Calculated properties

According to r²SCAN, CuInOS (space group C2/m) has a mass density of 5.21 g/cc, a formation energy ΔEcp relative to the most competing phases of 80 meV per atom, an energy of cohesion of 3.98 eV per atom and a N(EF) of 0.08 per eV per atom. At the r2SCAN+rVV10 level, Cu4TiTe4 (space group I-42m) (remark: with most of the surface rearranged) shows an elongation of the equilibrium crystal shape of 1, a particle flatness (Wulff model) of 1, an area fraction of the dominant facet family in the Wulff shape of 43 %, a Wulff-averaged surface energy of 0.61 J/m2, a formation energy ΔEf for a 5 nm crystallite of -0.216 eV per atom and a sphericity of the equilibrium crystal shape of 0.95. According to r2SCAN+U, Zn2Fe(PO4)2 (space group P-3) has an E_f of -2.20 eV per atom. At the GGA-PBEsol level, Nb2Si (space group I4/mcm) shows a magnetic moment per atom of 0.00 μB per atom. According to r²SCAN, a (121)-oriented surface of perovskite NdMnO3 has a surface energy σ of 1.22 J/m2. At the r²SCAN level, the (110) surface of Ga4SnSb2Se (space group I-4) (remark: may be polar) shows a surface energy σ of 0.57 J/m2. At the r2SCAN+rVV10 level, the neutral Hg vacancy (VHg) in ordered HgSe0.75S0.25 (space group Pmn2_1) (mercury-rich environment) shows an energy of formation of 1.67 eV. According to r²SCAN, langasite-type Ba3Zn3(TeO6)(PO4)2 has a mass density of 5.14 g/cc, a formation energy ΔEcp relative to the most competing phases of -7 meV per atom and an energy of cohesion of 5.01 eV per atom. According to r²SCAN, the (100) surface of Cu2CdSnTe2S2 (space group C2) has an ionization potential of 4.92 eV. According to r2SCAN+rVV10, As3Se4 (space group R-3m) has a mean atomic volume of 22.7 Å³/atom. According to r²SCAN, a (001)-oriented surface of Nd4Bi3Te (space group I4/mmm) has a r2SCAN E_ads(NH3, molecular) of -0.95 eV. According to r2SCAN+rVV10, LaCrSb3 (space group Pbcm) has a magnetic moment per atom of 0.00 μB per atom. As measured, LaCrSb3 (Pbcm) has a saturation moment per atom of 0.32 μB (orthorhombic Pbcm, single crystal, 2 K, magnetometry). According to r²SCAN, W2Tc3Al (space group P4/mmm) has a mass density of 12.90 g/cc, a formation energy ΔEcp relative to the most competing phases of -38 meV per atom, an energy of cohesion of 6.65 eV per atom and a N(EF) of 0.37 per eV per atom. At the HSE level, PbMg7Al8O8N8 (space group P1) shows a mean atomic volume of 11.4 Å³/atom. According to r2SCAN+rVV10, Pt6Si5 (space group P2_1/m) has a mean atomic volume of 15.2 Å³/atom. At the r²SCAN level, Gd(OH)S (space group P2_1/m) shows a max. atomic moment of 6.89 Bohr magnetons, a magnetisation μ0M of 0.00 T and a min(E_non-FM) − EFM of -3 meV per magnetic atom. At the r²SCAN level, CaTa2O6 (space group Pnma) shows a shear modulus μ of 85 GPa and a modulus of elasticity in tension of 213 GPa. According to r²SCAN, MoZn3 (space group Pm-3m) has an E_f of -0.08 eV per atom. According to r²SCAN, a (011)-oriented surface of Mo2CoB2 (space group Immm) (spin-paired calculation) has a work function φ of 4.39 eV. According to HSE, Ag3SbTe4 (space group I-42m) has a computed smallest direct band-gap energy Eg,dir of 0.12 eV and a computed band gap with SOC of 0.00 eV. According to r2SCAN+rVV10, Ge5Te6 (space group C2/m) has a Wulff-averaged surface energy of 0.35 J/m2, an area fraction of the dominant facet family in the Wulff shape of 24 %, a particle flatness (Wulff model) of 1.01, an elongation of the equilibrium crystal shape of 1.08, a sphericity of the equilibrium crystal shape of 0.945 and a formation energy ΔEf for a 5 nm crystallite of 0.065 eV per atom. At the r²SCAN level, AlIr2O6 (space group P4_2/mnm) shows a mass density of 9.33 g/cc, a formation energy ΔEcp relative to the most competing phases of -9 meV per atom, an energy of cohesion of 5.45 eV per atom and a N(EF) of 0.35 per eV per atom. At the r2SCAN+U level, ZnMnTi2O6 (space group R3) shows a mean atomic volume of 10.6 Å³/atom. At the r²SCAN level, a (100)-oriented surface of ZrS2 (space group Fd-3m) (remark: on (100), nearest to S and Zr) shows a dissociation barrier of adsorbed H2 (r2SCAN) of 0.98 eV, a dissociative adsorption barrier of gas-phase H2 (r2SCAN) of 0.804 eV, a r2SCAN final-state (FS) energy of H2 split into neighbouring adsorbates of 0.72 eV and a r2SCAN transition-state energy for H2 dissociation of 0.80 eV.